Benchmark for C4H10N4S2 (P21/c)

Volume. Calculations give 10.52 Å³/atom with r²SCAN+rVV10. Experiment gives 10.85 Å³/atom (123 K, diffraction).